DFT results

With DFT (r2SCAN), we obtain for orthorhombic Y3Te2 (#62) an energy of formation of -1.25 eV per atom.
Calculations on orthorhombic AlLa3S6 (#36) with DFT (r2SCAN) yield an energy of formation of -2.23 eV per atom.
With hybrid DFT (HSE06), we obtain for Cu2MgSiSe4 (Pmn21) an energy of formation of -0.69 eV per atom.
Calculations on Na2SiP2 (Ibam) with r2SCAN+rVV10 yield an energy of formation of -0.51 eV per atom.
Calculations on ferroelectric TaLiO3 with r2SCAN+U yield an energy of formation of -3.04 eV per atom. Measurements on it find a formation enthalpy of -1419.2 kJ/mol (hexagonal, 298 K).
Calculations on tetragonal ReTaTi4 (#123) with DFT (r2SCAN) yield an energy of formation of -0.10 eV per atom.
Calculations on GdTaC2 (R-3m) with DFT (r2SCAN) yield an energy of formation of -0.54 eV per atom.
With r2SCAN+rVV10, we obtain for tetragonal GaAg2BSe4 (#82) an energy of formation of -0.32 eV per atom.
With DFT (r2SCAN), we obtain for rhombohedral BaRbI3 (#148) an energy of formation of -1.92 eV per atom.
With DFT (r2SCAN), we obtain for monoclinic CsO2 (#12) an energy of formation of -0.96 eV per atom. As measured, CsO2 (I4/mmm) has a formation enthalpy of -286 kJ/mol (298 K).
With DFT (r2SCAN), we obtain for omega-phase Zr an energy of formation of 0.00 eV per atom.
Calculations on orthorhombic Mn4LaSi2 (#65) (spin polarization neglected) with DFT (r2SCAN) yield an energy of formation of -0.17 eV per atom.
Calculations on orthorhombic CoP (#62) with DFT (r2SCAN) yield an energy of formation of -0.51 eV per atom. When it is measured, the formation enthalpy is -146 kJ/mol (298 K).
Calculations on rhombohedral Y2CTe (#166) with DFT (r2SCAN) yield an energy of formation of -1.09 eV per atom.
With DFT (r2SCAN), we obtain for orthorhombic Co2LaAsN (#63) an energy of formation of -0.74 eV per atom.
Calculations on tetragonal AlInSb2 (#122) with r2SCAN+rVV10 yield an energy of formation of -0.22 eV per atom.
Calculations on hexagonal In3Zr3Hf2 (#193) with DFT (r2SCAN) yield an energy of formation of -0.29 eV per atom.
With DFT (r2SCAN), we obtain for InTlS2-III (#194) an energy of formation of -0.70 eV per atom.
With DFT (r2SCAN), we obtain for monoclinic Al3Fe6Mn (#11) an energy of formation of -0.15 eV per atom.
Calculations on Ti3TaGe2C2 (P3m1) with DFT (r2SCAN) yield an energy of formation of -0.81 eV per atom.
Calculations on tetragonal Ga2MgGeN4 (#121) with DFT (r2SCAN) yield an energy of formation of -0.66 eV per atom.
Calculations on rhombohedral Rh3FeCa6O12 (#155) with r2SCAN+U yield an energy of formation of -2.33 eV per atom.
Calculations on Nb2MoO8 (P1) with hybrid DFT (HSE06) yield an energy of formation of -2.44 eV per atom.
Calculations on tetragonal V3CaO6 (#137) with r2SCAN+U yield an energy of formation of -2.69 eV per atom.
Calculations on Ti6Ge5 (Ibam) with DFT (r2SCAN) yield an energy of formation of -0.71 eV per atom. Experimentally, Ti6Ge5 (Ibam) has a formation enthalpy of -771.1 kJ/mol (powder, 298 K, Knudsen effusion mass spectrometry).
With DFT (r2SCAN), we obtain for tetragonal RhNi4 (#139) an energy of formation of 0.03 eV per atom.
With DFT (r2SCAN), we obtain for hexagonal Hf3YN4 (#194) an energy of formation of -1.91 eV per atom.
Calculations on monoclinic Ga2Ag2Te3S (#5) with HSE06+D3 yield an energy of formation of -0.37 eV per atom.
With DFT (r2SCAN), we obtain for langasite-type NbGa3Ba3Si2O14 an energy of formation of -2.88 eV per atom.
Calculations on YRh3B2 (P6/mmm) (no spin) with DFT (r2SCAN) yield an energy of formation of -0.77 eV per atom.
With r2SCAN+rVV10, we obtain for orthorhombic NbLiRb2Se4 (#70) an energy of formation of -1.27 eV per atom.
With DFT (r2SCAN), we obtain for Li5InCl8 (Cmmm) an energy of formation of -1.88 eV per atom.